Calculated properties

We ran optB88-vdW on rhombohedral elemental sulfur [R-3] and found that its mean atomic volume is 23 Å^3/atom. In the lab, it shows a volume of 24.10 Å³/atom (diffraction). We ran AM05 on alpha-CsCl [Pm-3m] and found that its bulk elastic modulus is 14 GPa. In the lab, it shows a bulk modulus of 18.2 GPa (isothermal, zero pressure). When schreibersite (triiron phosphide) is calculated with r²SCAN+D3, the magnetization M is 1.7 Bohr magnetons per atom. When it is measured, the net moment is 1.38 μB/atom (extrapolated to 0 K, from the saturation magnetisation, on bulk and powder samples). When CaMgSi [Pnma] is calculated with LAK, the formation energy is -0.4 eV per atom. We ran optB86b-vdW on rock-salt strontium monoxide and found that its mean atomic volume is 17 Å^3/atom. When SrO (Fm-3m) is measured, the volume is 17.01 Å³/atom (diffraction). We ran HSEsol on CsCl-type LaAg [Pm-3m] and found that its mean atomic volume is 27 Å^3/atom. Experimentally, LaAg (Pm-3m) has a volume of 26.58 Å³/atom (diffraction). When orthorhombic perovskite barium zirconium trisulfide is calculated with HSEsol, the electronic contribution to the dielectric constant is 7.83. We ran HSEsol on CdI2-type cobaltous bromide (remark: of the electrons alone, at long wavelengths) and found that its RI is 1.97 and its Δn is 0.286. We ran HSEsol on orthorhombic potassium cyanide [Pmmn] and found that its mean atomic volume is 22 Å^3/atom. When orthorhombic YFeO3 [Pnma] is calculated with HSEsol (remark: without LO-TO splitting), the top zone-centre optical mode is 682 cm⁻¹. When FeSb2O4 [P42/mbc] is calculated with PBE+U (remark: the highest of several in any direction), the zone-centre longitudinal optic mode frequency is 665 cm⁻¹. We ran r²SCAN+D3 on galenobismutite (PbBi2S4) and found that its calculated direct gap Eg^dir is 1.37 eV. We ran optB88-vdW on half-Heusler LaPdBi and found that its calculated direct gap Eg^dir is 0.21 eV. When Cs2AgBiCl6 double perovskite [Fm-3m] is calculated with MS2, the mean atomic volume is 32 Å^3/atom. Measurements on it find a volume of 31.43 Å³/atom (293 K, diffraction). When tetragonal gadolinium dicarbide is calculated with r²SCAN+D3 (remark: in its own antiferromagnetic order), the magnetization M is 0.0 Bohr magnetons per atom. When NaSc(SeO3)2 [Pnma] is calculated with HSE06, the mean atomic volume is 15 Å^3/atom. In the lab, it shows a volume of 14.24 Å³/atom (298 K, diffraction).